First-principles data

At the HSE level, B3SeS2 [C2/m] shows a volume per atom of 16.9 Å^3/atom.
At the HSEsol level, CuAl31Sn16Te16 [P2] shows a volume per atom of 29.3 Å^3/atom.
According to r²SCAN, Fe2PdAu [P4mm] has a volume per atom of 14.3 Å^3/atom.
According to r²SCAN, Y2PdGe6 [C2/m] has a volume per atom of 19.9 Å^3/atom.
At the r2SCAN+U level, LaBiO3 [C2/m] shows a volume per atom of 18.4 Å^3/atom.
At the r²SCAN level, CaAlCrO4 [P21/m] shows a volume per atom of 10.8 Å^3/atom.
At the r2SCAN+rVV10 level, K2H(CN) [R3m] shows a volume per atom of 22.4 Å^3/atom.
At the r2SCAN+rVV10 level, Na2Ba4O5 [P-3m1] shows a volume per atom of 19.0 Å^3/atom.
At the r²SCAN level, ZrZn3Al4 [P4/mmm] shows a volume per atom of 16.0 Å^3/atom.
According to r2SCAN+rVV10, Bi2Te3-type In2Te3 has a volume per atom of 30.9 Å^3/atom. As measured, In2Te3 (F-43m) has a volume of 35.18 Å³/atom (diffraction).
At the r²SCAN level, Ti2TaV3C4 [R-3m] shows a volume per atom of 11.0 Å^3/atom.
According to r2SCAN+rVV10, Sn3O2Br2 [C2/m] has a volume per atom of 24.1 Å^3/atom.
According to r²SCAN, Sr3ZrGe2O9 [P-3m1] has a volume per atom of 12.0 Å^3/atom.
At the r2SCAN+rVV10 level, KTi6Nb3Pb3Sn2 [I4mm] shows a volume per atom of 22.3 Å^3/atom.
According to r²SCAN, ScGa3Al2 [P-3m1] has a volume per atom of 16.9 Å^3/atom.
At the r2SCAN+rVV10 level, HgIn4Se3 [Pmn21] shows a volume per atom of 32.2 Å^3/atom.
According to r²SCAN, Y3O2 [P63/mmc] has a volume per atom of 22.0 Å^3/atom.
At the r²SCAN level, Y2(CN2)3 [C2/m] shows a volume per atom of 12.7 Å^3/atom.
According to r2SCAN+rVV10, KGdO2 [R-3m] has a volume per atom of 16.4 Å^3/atom.
At the r²SCAN level, Mg3Ga8Al2Sn3P16 [Pmn21] shows a volume per atom of 22.0 Å^3/atom.
At the r²SCAN level, W2Co3Si [P63/mmc] shows a volume per atom of 11.8 Å^3/atom.
According to r2SCAN+rVV10, BaRuGe [P4/nmm] has a volume per atom of 25.2 Å^3/atom.
According to r2SCAN+rVV10, Na2Hf6P3Te6 [P-31m] has a volume per atom of 24.6 Å^3/atom.
According to r2SCAN+rVV10, ScHf6N8 [Fm-3m] has a volume per atom of 11.9 Å^3/atom.
According to r2SCAN+rVV10, AlSbO3 [R-3] has a volume per atom of 13.9 Å^3/atom.
According to r²SCAN, MgSiO3 [Pbca] has a volume per atom of 10.4 Å^3/atom. In experiments on it, the volume is 10.41 Å³/atom (diffraction).
According to r2SCANh, Cd16Ge16AsN31 [P1] has a volume per atom of 13.3 Å^3/atom.
According to r²SCAN, La2ThScNi4 [Pm] has a volume per atom of 20.4 Å^3/atom.
According to r²SCAN, Pr3Cu3Sb4 [I-43d] has a volume per atom of 23.6 Å^3/atom.
According to r2SCAN+rVV10, CdIn10GeTe13Se5 [P1] has a volume per atom of 33.7 Å^3/atom.
According to r2SCAN+rVV10, YSiTe3 [R-3] has a volume per atom of 33.2 Å^3/atom.
At the r2SCAN+rVV10 level, Sr2Ir3Ge3 [P63/mcm] shows a volume per atom of 24.0 Å^3/atom.